At the EV93 level, the (11$\bar{2}$0) surface of hexagonal Pt$_{2}$Zn$_{4}$AlSi (space group P$\bar{6}$m2, hexagonal) (8.4 Å thick) shows an E$_{vac}$ − E$_{F}$ of 4.12 eV.
At the HSE06 hybrid DFT level, Si substituting for P (site 3 of 4) in In2PAs (space group P3m1) (1 in 12) (remark: doubtful: it includes the strain energy of another functional's geometry) shows a substitution energy of 2.01 eV.
According to DFT (PBEsol), tetragonal Cs$_{2}$N$_{3}$Cl (space group P4/mbm, tetragonal) (remark: doubtful) has a reciprocal of the direction-averaged inverse hole effective mass of 2.640 m_e.
At the r2SCAN meta-GGA level, the neutral Fe vacancy in β-lithium iron phosphate (calculated in a cell of 28 atoms) shows a total magnetic moment per cell of 14 μ_B and a max. atomic spin moment m$_{s}$ of 4.026 μ_B.
At the r²SCAN+rVV10 level, rhombohedral Co$_{3}$Ag$_{3}$Cu$_{2}$ (space group R3m, rhombohedral) shows a D(E) averaged from about 0.4 eV below to about 0.4 eV above E$_{F}$ of 0.568 states/eV per atom, a spin polarization ratio near the Fermi energy of -53.89 % and a max. atomic spin moment m$_{s}$ of 2.049 μ_B.
According to DFT (PBEsol), tetragonal Pt$_{2}$PdNi$_{6}$ (space group P4$_{2}$/mnm, tetragonal) has a D(E) averaged from about 0.4 eV below to about 0.4 eV above E$_{F}$ of 1.455 states/eV per atom, a spin polarization ratio near the Fermi energy of -54.03 % and a max. atomic spin moment m$_{s}$ of 0.750 μ_B.
According to rMS-RPBEl, the (1 1 0) surface of tetragonal Ta$_{2}$Mo (space group I4/mmm, tetragonal) (6.8 Å thick) has an E$_{vac}$ − E$_{F}$ of 4.57 eV.
According to DFT (PBEsol), the (1 0 0) surface of tetragonal YCoSb$_{2}$ (space group P4/nmm, tetragonal) (8.5 Å thick) has a net magnetization of 0.08 Bohr magnetons per atom.
According to r²SCAN+rVV10, Bi substituting for Si in Zn2SnSiN4 (space group Pmn21) (1 in 4) has a substitution energy of 6.84 eV.
At the HSE06 hybrid DFT level, the (0 1 0) surface of black orthorhombic cesium lead iodide (9.5 Å thick) shows an IP of 6.23 eV. When CsPbI3 (orthorhombic perovskite, Pnma) is measured, the ionisation energy is 6.25 eV (film, UPS with fitted band onset).
According to DFT (PBEsol), La incorporated on the Sr sublattice in tetragonal Sr$_{2}$CaInN (space group P4/mmm, tetragonal) (1 of 16 replaced) has a D(E) averaged from about 0.4 eV below to about 0.4 eV above E$_{F}$ of 0.831 states/eV per atom.
According to r2SCAN meta-GGA, tetragonal Lu$_{2}$Cu$_{2}$In (space group P4/mbm, tetragonal) has an enthalpy of formation of -0.44 eV atom⁻¹.
At the HSE06 hybrid DFT level, orthorhombic PdAu$_{5}$InSb (space group Amm2, orthorhombic) shows a mean atomic volume of 18.4 Å^3/atom.
At the r²SCAN+D4 level, the (110) surface of Sr2Ca (space group I4/mmm) (5.8 Å film) shows a surface energy of 0.41 J m⁻².
According to HSE06 hybrid DFT, Sn substituting for In (12-fold site) in CeIrIn5 (space group P4/mmm) (1 in 20) (remark: doubtful: it includes the strain energy of another functional's geometry) has a substitution energy of 0.10 eV.
According to DFT (PBEsol), Zr substituting for Lu in LuPo (space group Fm-3m) (1 in 16) has a substitution energy of 1.11 eV.
At the HSE06 hybrid DFT level, the (1 0 0) surface of tetragonal HfPdCuSi$_{2}$ (space group I$\bar{4}$m2, tetragonal) (7.5 Å thick) shows a D(E) averaged from about 0.2 eV below to about 0.2 eV above E$_{F}$ of 0.233 states/eV per atom.
According to PET-OMat-S (machine-learned potential), tetragonal Ti$_{2}$W$_{2}$Ru$_{6}$CoNi$_{5}$ (space group I$\bar{4}$2m, tetragonal) has a mean atomic volume of 13.1 Å^3/atom.
At the rev-vdW-DF2 level, the (1 0 0) surface of orthorhombic Pd$_{5}$In$_{2}$Ge (space group Pbam, orthorhombic) (5.6 Å thick) shows a D(E) averaged from about 0.2 eV below to about 0.2 eV above E$_{F}$ of 0.439 states/eV per atom.
At the DFT-LDA level, a neutral O interstitial in monoclinic AgHS (space group C2/m, monoclinic) (24-atom supercell, elemental reference states) (remark: doubtful: it includes the strain energy of another functional's geometry) shows a formation energy of -1.28 eV.
According to SevenNet-0 (machine-learned potential), the (1 1 0) surface of tetragonal SrCuGe (space group I4$_{1}$md, tetragonal) (7.6 Å thick) has a surface energy of 0.67 J m⁻².
According to r²SCAN+SOC, a neutral P-on-Nb antisite defect (site 2 of 5) in monoclinic Ta$_{3}$Nb$_{5}$P$_{8}$ (space group Cm, monoclinic) (32-atom supercell, elemental reference states) (remark: doubtful: it includes the strain energy of another functional's geometry) has a formation energy of 4.75 eV.
At the r2SCAN meta-GGA level, orthorhombic copper germanium telluride (space group Imm2, orthorhombic) shows an enthalpy of formation of -0.12 eV atom⁻¹. In the lab, Cu2GeTe3 (phase not stated) shows a formation enthalpy of -92 kJ/mol (298 K, EMF).
According to DFT (PBEsol), the (110) surface of Heusler TiCo2Al (space group Fm-3m) (4.1 Å film) has a net magnetization of 0.00 Bohr magnetons per atom.